Calculated properties

Crystal, Space group, System, Functional, Result, experiment
CoNi3Al4, No. 146, -, PBE, density ρ 5.759 g/cm^3; mean NN distance 2.411 Å; unit-cell edge length a 6.542 Å; lattice parameter c 8.004 Å; average of the 13 shortest interatomic distances from the Al site 2.655 Å, -
InB3N4, No. 25, -, PBE+D3(BJ), density ρ 3.701 g/cm^3; mean NN distance 1.509 Å; unit-cell edge length a 2.670 Å; lattice parameter b 6.516 Å; lattice parameter c 5.241 Å; average of the 3 shortest interatomic distances from the In site 1.913 Å, -
Hf4Pt3NiGe4, R3m, -, r2SCAN, density ρ 12.33 g/cm^3; mean NN distance 2.588 Å; unit-cell edge length a 4.282 Å; lattice parameter c 41.95 Å; average Hf-site bond length (first coordination sphere) 2.715 Å, -
SnTiO4, No. 164, -, PBEsol, density ρ 2.415 g/cm^3; unit-cell edge length a 6.072 Å; lattice parameter c 19.86 Å; average of the 4 shortest interatomic distances from the Sn site 1.913 Å, -
sodium tetrachloroindate, No. 166, -, PBEsol, density ρ 3.269 g/cm^3; mean NN distance 2.647 Å; unit-cell edge length a 4.890 Å; lattice parameter c 20.58 Å; average Cl-site bond length (first coordination sphere) 3.014 Å, -
SrPbZr2S6, No. 25, -, PBEsol, density ρ 4.459 g/cm^3; mean NN distance 2.541 Å; unit-cell edge length a 4.920 Å; lattice parameter b 9.882 Å; lattice parameter c 5.129 Å; average of the 4 shortest interatomic distances from the Sr site 3.108 Å, -
L12 Pd3Fe, -, under biaxial strain of -2.4% in the (001) plane, PBE, density ρ 10.80 g/cm^3; mean NN distance 2.683 Å; shortest center-to-vertex distance in the Fe coordination polyhedron 2.683 Å; first-shell Fe bond distance (max.) 2.759 Å; strain component in the direction normal to (001) 3.032 %, -
RbLaHf2O6, No. 123, -, PBE, density ρ 7.932 g/cm^3; mean NN distance 2.229 Å; unit-cell edge length a 4.132 Å; lattice parameter c 8.307 Å; average of the 6 shortest interatomic distances from the Hf site 2.082 Å, -
TiPbCSn, P3m1, -, PBEsol, density ρ 7.836 g/cm^3; mean NN distance 2.394 Å; unit-cell edge length a 3.414 Å; lattice parameter c 16.20 Å; average of the 4 shortest interatomic distances from the Ti site 2.948 Å, -
MgZn3O4, Pmc21, Pmc21 order with 33% unlike pairs, PBE, density ρ 4.783 g/cm^3; mean NN distance 1.995 Å; unit-cell edge length a 3.296 Å; lattice parameter b 11.37 Å; lattice parameter c 5.270 Å, -
ilmenite-type sodium metabismuthate, -, -, PBEsol, density ρ 6.403 g/cm^3; mean NN distance 2.157 Å; unit-cell edge length a 5.606 Å; lattice parameter c 16.01 Å; average of the 3 shortest interatomic distances from the Na site 2.356 Å, "density = 6.5 g/cm³ (given as relative density), a = 5.56, c = 16.02 Å (diffraction)"
Zr3HfO8, Pmm2, -, PBEsol, density ρ 7.285 g/cm^3; mean NN distance 2.070 Å; unit-cell edge length a 3.579 Å; lattice parameter b 7.155 Å; lattice parameter c 5.165 Å; average of the 4 shortest interatomic distances from the Hf site 2.062 Å, -
Pb2NbSnO6, No. 87, -, r2SCAN, density ρ 8.793 g/cm^3; mean NN distance 2.157 Å; unit-cell edge length a 5.729 Å; lattice parameter c 8.308 Å; average of the 8 shortest interatomic distances from the Pb site 2.758 Å, -
MgHgSnGeO6, No. 146, -, PBEsol, density ρ 7.451 g/cm^3; mean NN distance 1.981 Å; unit-cell edge length a 5.259 Å; lattice parameter c 14.30 Å; average of the 6 shortest interatomic distances from the Hg site 2.411 Å, -
Pb2HfTiO6, No. 99, -, PBE, density ρ 8.807 g/cm^3; mean NN distance 2.058 Å; unit-cell edge length a 5.685 Å; lattice parameter c 4.298 Å; average of the 5 shortest interatomic distances from the Hf site 2.068 Å, -
GaAlSb2, No. 156, -, PBE, density ρ 4.687 g/cm^3; mean NN distance 2.692 Å; unit-cell edge length a 4.389 Å; lattice parameter c 7.226 Å; average of the 4 shortest interatomic distances from the Sb site 2.695 Å, -